Zr$_{4}$BN$_{2}$ in P4$_{1}$22, #91
functional: r2SCAN
atomic volume: 14.9 A^3/atom

Bi$_{2}$O$_{2}$(SO$_{4}$) in C2/c, #15
functional: r2SCAN
atomic volume: 13.1 A^3/atom

La$_{4}$ON$_{3}$ in Cmmm, #65
functional: r2SCAN
atomic volume: 18.2 A^3/atom

Ca$_{16}$Ge$_{16}$PN$_{31}$ in C2, #5
functional: r²SCANh
atomic volume: 13.4 A^3/atom

Al$_{10}$Si$_{2}$O$_{19}$ in Pm, #6
functional: r2SCAN
atomic volume: 11.2 A^3/atom

Ba$_{2}$HfO$_{4}$ in I4/mmm, #139
functional: r2SCAN
atomic volume: 16.7 A^3/atom

CaC$_{2}$S$_{2}$O$_{6}$F$_{6}$ in R$\bar{3}$, #148
functional: r²SCAN+rVV10
atomic volume: 14.5 A^3/atom

YAg$_{3}$Te$_{3}$ in R$\bar{3}$, #148
functional: r²SCAN+rVV10
atomic volume: 27.1 A^3/atom

CuInSnSe4 in I-4
functional: HSE06
atomic volume: 27.4 A^3/atom

Mg3Hg2Se5 in I-4m2
functional: r²SCAN+rVV10
atomic volume: 27.1 A^3/atom

In2BiSb in P-4m2
functional: r²SCAN+rVV10
atomic volume: 36.2 A^3/atom

NdTa$_{2}$O$_{6}$F in Imma, #74
functional: r²SCAN+rVV10
atomic volume: 14.2 A^3/atom

Mg$_{16}$Sn$_{16}$As$_{15}$P$_{16}$N in C2, #5
functional: HSEsol
atomic volume: 25.1 A^3/atom

Ni$_{2}$Ir in Immm, #71
functional: r2SCAN
atomic volume: 12.0 A^3/atom

KSnAs in P63mc
functional: r2SCAN
atomic volume: 31.6 A^3/atom
measured: volume 31.21 Å³/atom (diffraction)

Pb$_{15}$RhTe$_{24}$ in P1, #1
functional: r²SCAN+rVV10
atomic volume: 33.3 A^3/atom

Hf$_{4}$ZnN$_{2}$ in Cmcm, #63
functional: r²SCAN+rVV10
atomic volume: 14.7 A^3/atom

Mg4Te3Se in Pmm2
functional: r²SCAN+rVV10
atomic volume: 31.4 A^3/atom

In$_{31}$HfTe$_{16}$S$_{32}$ in P1, #1
functional: r²SCAN+rVV10
atomic volume: 31.0 A^3/atom

Ti$_{15}$MoS$_{32}$ in R$\bar{3}$m, #166, NSP calculation
functional: r²SCANh
atomic volume: 19.5 A^3/atom

SrCaTbBiO6 in P21
functional: r²SCAN+rVV10
atomic volume: 14.3 A^3/atom

La$_{3}$OsO$_{7}$ in Cmcm, #63
functional: r2SCAN
atomic volume: 14.6 A^3/atom

ScMg$_{12}$ in I4/mmm, #139
functional: r2SCAN
atomic volume: 23.1 A^3/atom

GdCo4B4 in P42/nmc
functional: r2SCAN
atomic volume: 9.7 A^3/atom

ScIn3S6 in Pm
functional: r²SCAN+rVV10
atomic volume: 23.8 A^3/atom

Pr7Ni3 in P63mc
functional: r2SCAN
atomic volume: 27.7 A^3/atom

La$_{2}$MgPd$_{2}$ in P4/mbm, #127
functional: r2SCAN
atomic volume: 25.1 A^3/atom

Ca$_{16}$GeV$_{15}$O$_{48}$ in P$\bar{1}$, #2
functional: r²SCAN+U
atomic volume: 10.7 A^3/atom

AsSe$_{2}$S in P1, #1
functional: r2SCAN
atomic volume: 31.1 A^3/atom

ordered Sn$_{0.75}$Ge$_{0.25}$Te in R3m, #160
functional: r²SCAN+rVV10
atomic volume: 31.2 A^3/atom

In$_{2}$SnSe in P$\bar{3}$m1, #164
functional: r²SCAN+rVV10
atomic volume: 30.1 A^3/atom

W2OsB2 in Pnnm
functional: r2SCAN
atomic volume: 11.2 A^3/atom